| Crystal | Symmetry | Case | Theory | Remark | Calculated smallest direct gap [eV] | measured |
|---|---|---|---|---|---|---|
| SnSiO4 | Cmmm | +1% uniaxial strain along [001] | GW (G₀W₀@PBE) | - | 3.616 | - |
| GeSi2 | Cm | - | RPBE | - | 1.014 | - |
| magnesium zinc oxide (MgZn2O3) | P63mc, hexagonal | P = 6 GPa | PBE+D3 | - | 1.517 | MgZn2O3 (alloy, P63mc): band gap 3.99 eV (film, optical transmission) |
| lithium gallium chloride (LiGaCl4) | C2/m, monoclinic | - | HSE06@PBE | - | 4.560 | - |
| K2Ge2Se5 | P21/m, monoclinic | +6.75% shear, axes [001] and [010] | PBE0 | - | 3.542 | - |
| titanium tin sulfide (TiSnS4) | P-3m1, trigonal | (0001)-plane biaxial strain: -0.8% | GW (G₀W₀@PBE) | - | 1.595 | - |
| HfZrO4 | Pc | +2% uniaxial strain along [010] | GW (G₀W₀@PBE) | - | 5.754 | - |
| rubidium lutetium sulfide (RbLuS2) | R-3m, rhombohedral | - | revPBE+D3(BJ) | - | 3.120 | - |
| ordered Ge0.125Si0.875 | Amm2, orthorhombic | (100)-plane biaxial strain: -0.5% | rSCAN | - | 0.777 | - |
| indium gallium arsenide (InGa5As6) | P3m1, trigonal | under uniaxial strain of -1% in the [0001] direction | PBEsol0 | - | 1.573 | - |
| silver lanthanum tungsten selenide (AgLaW2Se8) | I-4, tetragonal | - | PBEsol | doubtful: the gap is so narrow that the bands may be crossed or inverted | 0.162 | - |
| In3Ga2AlN6 | P3m1 | +3% uniaxial strain along [11-20] | HSE06@PBE | - | 1.093 | - |
| ordered Si0.5Ge0.25Sn0.25 | P-4m2, tetragonal | (001)-plane biaxial strain: +1.5% | PBE | doubtful: the gap is so narrow that the bands may be crossed or inverted | 0.051 | - |
| PbSiAs2 | R3m, rhombohedral | P = 1.5 GPa | PBE0 | doubtful: the step to a band edge, which was taken from another method's bands, may not hold here | 1.355 | - |
| strontium titanium oxide (SrTiO3) | P63/mmc, hexagonal | - | PBE0 | - | 4.106 | SrTiO3 (cubic perovskite): smallest direct gap 3.75 eV (Γ-Γ) |
| ZnGeN2 | Ima2, orthorhombic | - | r2SCAN | doubtful: the gap is so narrow that the bands may be crossed or inverted | 0.223 | ZnGeN2 (Pna21): band gap 3.2 eV (powder, diffuse reflectance at room temperature) |
| In6Te7 | P21/m | - | PBEsol0 | doubtful: the step to a band edge, which was taken from another method's bands, may not hold here | 0.870 | - |
| ordered PbZr0.5Ti0.5O3 | Pmm2, orthorhombic | - | vdW-DF-cx | - | 2.436 | - |
| scandium niobium oxide (ScNbO4) | P-4m2, tetragonal | - | GW (G₀W₀@PBE) | - | 3.327 | ScNbO4 (monoclinic wolframite-type, P2/c): band gap 4.8 eV (powder, UV-vis diffuse reflectance) |
| Sn3Ge5Se7Te | Pm | +3.6% shear strain between [100] and [010] | HSE06@PBE | - | 1.048 | - |
| ordered Mg3Sb1.5As0.5 | R-3m, rhombohedral | P = 3 GPa | TPSS | - | 0.328 | - |
| Sc2ZnSnO6 | P-6m2 | at 8 GPa | revPBE | - | 0.783 | - |
| yttrium scandium indium nitride (Y3Sc4InN8) | Pm, monoclinic | P = 3 GPa | HSE06 | - | 1.479 | - |
| Pb6S5Se | P-3m1 | +2.4% biaxial strain in the (0001) plane, other dimensions held | RPBE | - | 0.698 | - |
| wurtzite GaN | P63mc | -2% uniaxial strain along [0001] | r2SCAN+D3(BJ) | - | 2.575 | unstrained GaN (hexagonal, P63mc): band gap 3.5 eV (0 K) |
| Ga3Al2P2As3 | R3m | - | HSE06 | - | 1.792 | - |
| 1T-HfS2 | P-3m1 | - | r2SCAN+D3(BJ)-ATM | - | 2.238 | - |
| ordered In0.5Ga0.5S0.25Se0.75 | P3m1, trigonal | (0001)-plane biaxial strain: -1.5% | HSE06@PBE | - | 1.447 | - |
| gallium telluride (GaTe) | - | two-dimensional crystal, +2% in-plane biaxial strain | PBEsol | - | 1.551 | - |
| SnSiF8 | - | sheet | HSEsol | - | 6.582 | - |
| ordered In0.5Al0.5BN2 | P3m1, trigonal | - | GW (G₀W₀@PBE) | - | 1.826 | - |
| tetragonal SrHfO3 | I4/mcm, tetragonal | - | HSE06 | - | 5.725 | SrHfO3 (Pnma): band gap 6.1 eV (film, spectroscopic ellipsometry) |